When B20 CoGe (P213) is calculated with PBEsol, the mean atomic volume is 12.1 Å3/atom. When Pt₂Co₃W₅ (P4/mmm, #123) is calculated with LDA, the computed bandgap energy is 0.00 eV. When GaCuSiO₄ (Cc, #9) (+3% biaxial strain in the (001) plane) is calculated with PBE, the largest Ga–ligand distance in the first coordination shell is 2.064 Å and the strain perpendicular to the (001) plane is -1.810 %. When GaCuO₂ (R3m, #160) (+1% uniaxial strain along [1-100]) is calculated with PBEsol, the average transverse strain is -0.449 %. We ran LDA on Sn₂Ni₃Sb₂ (C2/m, #12) and found that its lattice constant a is 12.03 Å, its b lattice parameter is 3.991 Å, its c-axis length is 5.169 Å, its density is 9.011 g/cm3, its mean NN distance is 2.531 Å and its interaxial angle β in the conventional cell is 102.6 degrees. We ran r2SCAN on MoW₂Nb (Pm, #6) (at 6 GPa) and found that its mean atomic volume is 16.0 Å3/atom. We ran LDA on 1T-PtSe₂ (P3̄m1, #164) and found that its lowest zone-centre optic mode frequency (negative when imaginary) is 164.6 cm^-1. When β-SiC (+2.4% shear strain between [001] and [110]) is calculated with GW (G₀W₀@PBE), the computed bandgap energy is 2.11 eV. Experiment gives unstrained SiC (3C, F-43m) a band gap of 2.3 eV (indirect). When CsAg2In2As3 (P-4m2) (-0.75% biaxial strain in the (001) plane) is calculated with PBEsol, the lattice constant a is 4.381 Å, the c-axis length is 10.80 Å, the density is 6.432 g/cm3, the mean NN distance is 2.784 Å, the shortest bond length from In to its first coordination sphere is 2.729 Å and the largest In–ligand distance in the first coordination shell is 3.109 Å. We ran vdW-DF-cx on ZnPbSe₂ (P3m1, #156) (on the lattice of PbZnS2) and found that its computed bandgap energy is 0.00 eV. When MoW₃Se₆Te₂ (P3m1, #156) (+1.5% biaxial strain in the (0001) plane) is calculated with PBE+D3(BJ), the strain perpendicular to the (0001) plane is -0.607 %. We ran PBEsol on Co₂Ru₂MoTa (Imm2, #44) (remark: doubtful) and found that its maximum spin magnetic moment on a single atom is 0.302 μB. We ran PBE on Ti3Pt3Ge2Si (I-4m2) (+4.5% biaxial strain in the (001) plane) and found that its strain perpendicular to the (001) plane is -4.910 %. When B1 TaC is calculated with PBEsol, the E_f is -0.69 eV atom⁻¹. As measured, it has a formation enthalpy of -34.6 kcal/mol, or -0.75 eV/atom (298 K). We ran rVV10 on GeBi₂Sb₂Se₇ (P3m1, #156) and found that its mean atomic volume is 28.1 Å3/atom. When Nowotny–Juza ZnLiN is calculated with PBE, the computed bandgap energy is 0.53 eV. Experimentally, ZnLiN (F-43m) has a band gap of 1.91 eV (at an unstated temperature).